VW2MoSi8 (P2/m), +1% biaxial strain in the (010) plane | WC | density of states within about 0.4 eV of the Fermi level 0.252 states/eV per atom
palladium diarsenide (PdAs₂) (Pa3̄) | DFT-PBE | density of states within about 0.4 eV of the Fermi level 0.271 states/eV per atom
WMo₂N₃ (P6₃/mmc), at 5 GPa | DFT (r2SCAN) | density of states within about 0.4 eV of the Fermi level 0.441 states/eV per atom
Si₇Ge₃Sn₄ (R3m), +3% biaxial strain in (101̄0), no Poisson relaxation | DFT (r2SCAN) | density of states within about 0.4 eV of the Fermi level 0.111 states/eV per atom
Ta2Mo2S5Se3 (Pm), +1.5% shear strain between [100] and [010] | PBE+D3(BJ) (remark: doubtful) | density of states within about 0.4 eV of the Fermi level 0.462 states/eV per atom
VNbO₄ (P4̄2₁m), using the TaNbO₄ cell parameters | DFT-PBE | density of states within about 0.4 eV of the Fermi level 0.415 states/eV per atom | spin polarisation near the Fermi level 90.88 % | largest spin moment on one atom 1.662 μB
Ti₃C₂Ge MAX phase | DFT-PBE | density of states within about 0.4 eV of the Fermi level 0.321 states/eV per atom
Hf₆CoNi₃Si₆ (Cm), +1.5% biaxial strain in (001), no Poisson relaxation | DFT-PBEsol | density of states within about 0.4 eV of the Fermi level 0.536 states/eV per atom | mean in-plane stress, positive in tension 5.986 GPa
MoMn₃O₈ (P2/m) | DFT-PBE | density of states within about 0.4 eV of the Fermi level 0.360 states/eV per atom | spin polarisation near the Fermi level -3.98 % | largest spin moment on one atom 2.335 μB
AgInSnO₄ (Pmc2₁) | DFT-PBEsol | density of states within about 0.4 eV of the Fermi level 0.116 states/eV per atom
Hf3ZrNb2N6 (P3m1) | DFT-PBE | density of states within about 0.4 eV of the Fermi level 0.343 states/eV per atom
HfV₄S₅Se₅ (P3m1), at 4 GPa | rSCAN | density of states within about 0.4 eV of the Fermi level 0.465 states/eV per atom | spin polarisation near the Fermi level 56.26 % | largest spin moment on one atom 1.222 μB
ScTaSn₂ (Pmn2₁) | PW91 | density of states within about 0.4 eV of the Fermi level 0.523 states/eV per atom
BaMo₆S₈ (R3̄), +1.6% equibiaxial strain in (0001) | DFT-PBEsol (remark: doubtful) | density of states within about 0.4 eV of the Fermi level 0.489 states/eV per atom
Co₂Li₁₁ (I4̄3m) | DFT-PBEsol (remark: not the ground state) | density of states within about 0.4 eV of the Fermi level 0.766 states/eV per atom | spin polarisation near the Fermi level -51.97 % | largest spin moment on one atom 1.061 μB
ScTaFe₄ (P6̄m2), FM ordering | DFT-PBEsol | density of states within about 0.4 eV of the Fermi level 1.064 states/eV per atom | spin polarisation near the Fermi level -8.47 % | largest spin moment on one atom 1.511 μB [experiment: ScTaFe4 (alloy, P63/mmc): ordered moment = 0.38 μB (for Fe, 1.5 K, neutron powder diffraction)]
Cr₃Hf₂ZrN₆ (Amm2), at 12 GPa | rSCAN | density of states within about 0.4 eV of the Fermi level 0.266 states/eV per atom | spin polarisation near the Fermi level 3.78 % | largest spin moment on one atom 2.748 μB
W₃MoGeSi₇ (Pmm2) | optB88-vdW | density of states within about 0.4 eV of the Fermi level 0.159 states/eV per atom
Hf₃Zr₅N₈ (P6̄m2), P6̄m2 configuration, 38% heteroatomic pairs | DFT (LDA) | density of states within about 0.4 eV of the Fermi level 0.249 states/eV per atom
CuSn5O6 (P4mm), -2.4% biaxial strain in the (001) plane | rev-vdW-DF2 | density of states within about 0.4 eV of the Fermi level 0.131 states/eV per atom | energy relative to the unstrained cell 12.58 meV/atom | mean in-plane stress, positive in tension -4.913 GPa
Hf₅Zr₂N₇ (C2/m) | DFT (r2SCAN) | density of states within about 0.4 eV of the Fermi level 0.289 states/eV per atom
Pd₈Ge₃Si (P6̄m2), using the Ni₈Ge₃Si cell parameters | DFT (r2SCAN) | density of states within about 0.4 eV of the Fermi level 0.299 states/eV per atom
Ni₇AuIn₄ (P2/m), under +1.5% shear between [100] and [010] | DFT (LDA) | density of states within about 0.4 eV of the Fermi level 0.704 states/eV per atom
InAl₅N₅P (P3m1) | DFT-PBEsol | density of states within about 0.4 eV of the Fermi level 0.102 states/eV per atom
SrYCoO₄ (Cmmm), Amm2 configuration, 67% heteroatomic pairs | PW91 (remark: doubtful) | density of states within about 0.4 eV of the Fermi level 0.354 states/eV per atom | spin polarisation near the Fermi level -21.69 % | largest spin moment on one atom 0.315 μB
InCu₃O₂ (Pmma) | PBEsol+U | density of states within about 0.4 eV of the Fermi level 0.115 states/eV per atom
Pd₅NiTe₆ (P3̄m1), [0001] axis strained uniaxially by -1.5% | WC | density of states within about 0.4 eV of the Fermi level 0.583 states/eV per atom
Ir₁₁Ni (P6̄m2), [11̄00] axis strained uniaxially by +2.4% | DFT (LDA) | density of states within about 0.4 eV of the Fermi level 1.339 states/eV per atom
HfTa₃Si₄ (Pmma), at 6 GPa | LDA (VWN) | density of states within about 0.4 eV of the Fermi level 0.409 states/eV per atom
Ag₈Cu₇Al (P3m1), [112̄0] axis strained uniaxially by +0.75% | DFT-PBE (remark: doubtful) | density of states within about 0.4 eV of the Fermi level 0.291 states/eV per atom
W₃AlC₂ (P6₃/mmc), +2.25% equibiaxial strain in (0001) | DFT-PBE | density of states within about 0.4 eV of the Fermi level 0.599 states/eV per atom
Ti3Mo3Al2C4 (P-3m1) | DFT-PBE | density of states within about 0.4 eV of the Fermi level 0.402 states/eV per atom